First-principles data

compound, symmetry, case, functional, ΔEf [eV per atom], observed
Sc₃GaTe₆, "Cmc2₁, orthorhombic", -, r²SCAN+rVV10, -1.07, -
Mn₂.₅Sc₂.₅Ge₃, "P6₃/mcm, hexagonal", chemically disordered alloy, r²SCAN, -0.51, -
Ca2Nb2O7, Fd-3m, -, r²SCAN, -3.16, Ca2Nb2O7 (P21): formation enthalpy -3346 kJ/mol (298.15 K)
MoS0.486Se1.514, R3m, random alloy, r²SCAN+rVV10, -0.81, -
Ti4NbC4, I4/m, -, r²SCAN, -0.88, -
CoMnTe₂, "P4̄m2, tetragonal", -, r²SCAN+rVV10, -0.24, -
spinel germanium nitride, -, -, r²SCAN, -0.06, Ge3N4 (phase not stated): formation enthalpy -15.1 kcal/mol (298 K)
ScAsS3, Pnma, -, r²SCAN+rVV10, -1.15, -